Calculated properties

We ran DFT-r2SCAN on BaNi2Bi2 in I4/mmm and found that its average Ba Bader charge is 1.27 e, its average Ni Bader charge is -0.24 e and its average Bi Bader charge is -0.40 e.

When MgCoRhSi in F4̄3m, No. 216 is calculated with DFT-r2SCAN, the net magnetization is 0.00 μB per atom.

Experiment gives CeCoSi (P4/nmm) a band gap of 0 eV (a metal, no gap). We ran DFT-r2SCAN on CeCoSi in P4/nmm, No. 129 and found that its theoretical band-gap energy is 0.00 eV.

When Ba₂BiSbO₆ in R3̄, No. 148 is calculated with DFT-r2SCAN, the crystallographic density Dx is 7.41 g/cm^3.

When TiVS₃ in R3̄, No. 148 is calculated with DFT-r2SCAN, the volume per atom is 17.7 Å³ per atom.

When BaRh₃As₂ in C2/m, No. 12 is calculated with DFT-r2SCAN, the resistivity–mean free path product along the worst axis is 60.2 ×10⁻¹⁶ Ω m².

We ran DFT-r2SCAN on CaNi₂Ge₂ in I4/mmm, No. 139 and found that its imaginary part of the interband dielectric function at 3 eV is 11 and its imaginary part of the interband dielectric function at 5 eV is 6.6.

We ran DFT-r2SCAN on Li₂GeO₃ in Cmc2₁, No. 36 and found that its electron effective mass along the c axis is 0.48 mₑ, its electron effective mass along [010] is 0.57 mₑ and its electron m* (∥ a) is 0.59 mₑ.

We ran DFT-r2SCAN on Na₂ClF in P4/nmm, No. 129 and found that its r²SCAN energy gap without spin-orbit interaction is 5.81 eV.

When BaCuMgF₇ in P2₁/c, No. 14 is calculated with DFT-r2SCAN, the Bader volume averaged over Ba sites is 23.1 Å^3, the Bader volume averaged over Cu sites is 7.0 Å^3, the Bader volume averaged over Mg sites is 4.5 Å^3 and the Bader volume averaged over F sites is 13.2 Å^3.

We ran DFT-r2SCAN on LaYRh in P2₁/c, No. 14 and found that its occupation n_4d per Rh atom is 8.4 and its occupied Rh 4d band center relative to the Fermi level is -2.90 eV.

We ran r2SCAN+U on Y₃MoO₆ in R3̄, No. 148 and found that its Pugh's ratio B/G is 2.62, its vl is 6.70 km/s, its transverse speed of sound is 3.37 km/s, its average speed of sound is 3.78 km/s, its Debye temperature (ΘD) is 464 K and its κ_min is 1.3 W/m-K.

When swedenborgite (NaBe₄SbO₇) is calculated with DFT-r2SCAN, the C11 is 377 GPa, the C12 is 117 GPa, the C13 is 102 GPa, the C33 is 392 GPa and the C44 is 115 GPa.

We ran DFT-r2SCAN on AuGaGe in F4̄3m, No. 216 and found that its occupation n_4s per Ge atom is 1.6, its occupied Ge 4s band center relative to the Fermi level is -8.35 eV, its occupation n_4p per Ge atom is 2.6 and its occupied Ge 4p band center relative to the Fermi level is -3.93 eV.

We ran r2SCAN + spin-orbit coupling on C₃₀H₂₂N₂ in P1̄, No. 2 and found that its spin splitting of the valence band is 0.00 meV, its α (VB spin splitting) is 0.00 eV Å, its spin-splitting energy ΔE (CB) is 0.00 meV and its spin-splitting coefficient α for conduction electrons is 0.00 eV Å.

Experimentally, Ba2OTe (P4/nmm) has a volume of 31.49 Å³/atom (200 K, diffraction). When Ba₂OTe in Cmcm, No. 63 is calculated with r2SCAN+rVV10, the volume per atom is 33.1 Å³ per atom.